DFT results

Sc₄V₂₃FeGe₂₄ (C2, #5) / r2SCAN / formation enthalpy -0.45 eV per atom
Cs₄Mn₃Cl₁₀ (I4/mmm, #139), (001) surface plane / the study of adsorption in HSE06 (starting from r²SCAN's structures) / CO adsorption energy (HSE06) -0.05 eV
Ti₃SnC₄ (Pm-3m, #221) / r2SCAN / volume 10.9 Å3/atom
K₃GdI₆ (C2, #5) / r²SCAN+rVV10 / volume 46.4 Å3/atom
Pd₁₆B₃ (C2/c, #15), (010) surface plane / RPBE / vacuum work function 4.83 eV
BaY₂S₄ (Pnma, #62) / HSE06 / calculated bandgap energy 2.68 eV
hexagonal tantalum disilicide, (10-13) surface plane / r2SCAN / surface formation energy 2.32 J/m2
Ca₂Ir₂O₇ (Fd-3m, #227) / r²SCAN+rVV10 / formation enthalpy -1.84 eV per atom
Sr₂Mg(BO₃)₂ (C2/m, #12) / HSE06 / minimum vertical separation between the two lowest conduction bands near the CBM (HSE06, up to 5 eV) 0.35 eV
AgPb₇Sn₈Te₁₆ (P1, #1) / HSEsol / calculated bandgap energy 0.00 eV
NdNi₃Ga₂ (P-62m, #189), (10-10) surface plane / r2SCAN (remark: on (10−10), S next to Nd, H to Ni) / r2SCAN H₂S* dissociation barrier 0.11 eV / r2SCAN TS energy for H₂S dissociation relative to the gas-phase molecule and clean surface -0.613 eV
DyRhGa5 (P4/mmm) / r2SCAN / bulk elastic modulus 98 GPa
CaCu₃Mn₂Ru₂O₁₂ (Pn-3, #201) / r2SCAN / bulk elastic modulus 212 GPa
hexagonal lanthanum oxysulphide / r2SCAN / volume 19.9 Å3/atom; vs experiment: volume = 19.70 Å³/atom (diffraction)
Y₂InSe (P6₃/mmc, #194), (10-12) surface plane / r²SCAN+rVV10 / vacuum work function 2.95 eV
Zn₂Mo₃O₈ (P6₃mc, #186), P on the O site / r²SCAN, against HSE06's band edges / donor ionisation energy (E_C − E_D) 2.07 eV / acceptor ionisation energy (E_A − E_V) 1.40 eV / depth of the deepest CTL from the closest band edge 1.40 eV / defect-related photoluminescence (PL) peak energy 1.02 eV / classical carrier capture barrier ΔE_b 0.52 eV
lead titanium oxide (R-3, #148) / r²SCAN+U+rVV10 / formation enthalpy -2.52 eV per atom; vs experiment: PbTiO3 (P4mm): formation enthalpy = -1191 kJ/mol (single crystal, 298 K, Knudsen effusion mass spectrometry with DSC heat capacities)
Mg2TiIr5B2 (P4/mbm) / r2SCAN / total magnetic moment per atom 0.00 Bohr magnetons per atom
beta-magnesium molybdate (C2/m, #12) / NEVPT2 / Ni²⁺ ³A_2 → ³T_2 transition energy 0.953 eV / Ni²⁺ ³T_1(F) absorption band energy 1.62 eV / Ni²⁺ ³A_2 → ³T_1(P) transition energy 3.26 eV
silver(I) nitrite (Imm2, #44) / r²SCAN+rVV10 / formation enthalpy -0.18 eV per atom; vs experiment: formation enthalpy = -44.4 kJ/mol (298.15 K)
Pd₁₃B₂ (P-1, #2), (101) surface plane / r2SCAN / surface formation energy 1.59 J/m2
titanium monosulphide (P-6m2, #187) / r2SCAN / volume 14.8 Å3/atom; vs experiment: TiS (R-3m): volume = 14.86 Å³/atom (diffraction)
NiPt2Te2 (C2/c) / r²SCAN+rVV10 / total magnetic moment per atom 0.00 Bohr magnetons per atom
KCuZrS₃ (Cmcm, #63) / r²SCAN+rVV10 / volumetric mass density 3.80 g/cm3 / E_compound − E_competing phases -72 meV/atom / energy of cohesion 4.87 eV per atom